| Formula | Space group | Case | Theory | Remark | Result | experimental value |
|---|---|---|---|---|---|---|
| bismuthinite (Bi2S3) | - | - | GGA-PBEsol | without LO-TO splitting | highest optical phonon frequency at Γ 289 1/cm | - |
| KPb2Cl5 | P21/c | - | HSEsol | it relaxed far from the starting structure | E_form -1.47 eV/atom | - |
| B6P | R-3m, no. 166 | - | vdW-DF3-opt2 | - | longitudinal acoustic velocity (v_L) 13.2 km/s; shear wave velocity 8.54 km/s; Debye temperature (Θ_D) 1356 K | Debye temperature 1160 K (boron carbide type, from elastic constants, sound velocities) |
| PtS | P42/mmc | - | PBE0 | - | calculated E_g 2.38 eV | band gap 1.4 eV (powder, diffuse reflectance) |
| CrOCl | Pmmn | - | GGA-PBEsol | - | spin magnetic moment of Cr 2.31 μB | - |
| Sr2SnS3F2 | Pnma, no. 62 | r²SCAN-relaxed geometry | G₀W₀@r2SCAN, plus r2SCAN's shift by spin-orbit coupling | - | calculated smallest valence-to-conduction band separation at the same k-point 3.92 eV | - |
| cotunnite-type ThS2 | - | - | MS2 | - | V/N 22.2 A^3/atom | volume 22.29 Å³/atom (diffraction) |
| Ga2SnGeS6 | Fdd2, no. 43 | - | optB86b-vdW | - | V/N 23.7 A^3/atom | volume 23.79 Å³/atom (298 K, diffraction) |
| BaMn2Sb2 | I4/mmm, no. 139 | - | r2SCANh | - | Debye temperature (Θ_D) 206 K | Debye temperature 207 K (tetragonal ThCr2Si2-type, calorimetric, PPMS calorimetry) |
| Ru3Sn7 | Im-3m, no. 229 | - | DFT-LDA | - | E_form -0.23 eV/atom | - |
| TiN | - | - | BLYP | the same as without the splitting, since it is a metal in BLYP | frequency of the highest optical mode at Γ with LO–TO splitting 469 1/cm | - |
| vacancy-ordered double perovskite Cs2TeI6 | - | - | rVV10 | - | E_form -0.84 eV/atom | - |
| antifluorite Rb2S | Fm-3m | - | r2SCAN+D3 | - | E_form -1.24 eV/atom | formation enthalpy -361.1 kJ/mol (cubic, 298 K) |
| La2MgTiO6 | P21/c | - | r2SCAN meta-GGA | - | cohesion energy 6.70 eV/atom | - |
| perovskite YTiO3 | - | - | revPBE+D3 | - | length of lattice vector a 5.681 Å; b-axis length 7.605 Å; c 5.281 Å | a = 5.672 Å (295 K, X-ray diffraction, on the paper's own axes) |
| InBr3 | C2/m, no. 12 | - | PBE0 | - | calculated E_g 4.67 eV | - |
| BeAl6O10 | P21/c | - | vdW-DF3-opt2 | - | length of lattice vector a 8.965 Å; b-axis length 13.889 Å; c 9.599 Å; angle between the a and c axes 90.02 ° | - |
| beta-ThSi2 | - | - | r2SCAN-L | - | length of lattice vector a 4.119 Å; c 4.172 Å | a = 4.136, c = 4.126 Å (AlB2 type, high-temperature phase) |
| MgCu2 | Fd-3m, no. 227 | - | BLYP | - | length of lattice vector a 7.132 Å | a = 7.01 Å (MgCu2 type (C15)) |
| LaNiC2 | Amm2, no. 38 | - | r2SCAN meta-GGA | - | E_form -0.34 eV/atom | - |
| SrHI3O9 | P2_1/c, no. 14 | r²SCAN-relaxed geometry | CAM-B3LYP | - | calculated smallest valence-to-conduction band separation at the same k-point 7.59 eV | - |
| YGa2 | P6/mmm, no. 191 | - | MACE-MPA-0 (a learned potential that was trained on PBE), at its own relaxed structure and not DFT's | - | V/N 21.2 A^3/atom | volume 21.10 Å³/atom (diffraction) |
| rhombohedral V2O3 | - | - | r2SCAN meta-GGA | - | length of lattice vector a 4.958 Å; c 13.960 Å | a = 4.952, c = 14.003 Å (corundum, single crystal, metallic phase) |
| rock-salt MnO | - | - | PBE+D3 | D3 may have made this false | frequency of the highest optical mode at Γ with LO–TO splitting 419 1/cm; long-wavelength LO phonon frequency ω_LO 419 1/cm | zone-centre LO phonon 550 cm⁻¹ (rocksalt, 298 K, IR reflectance) |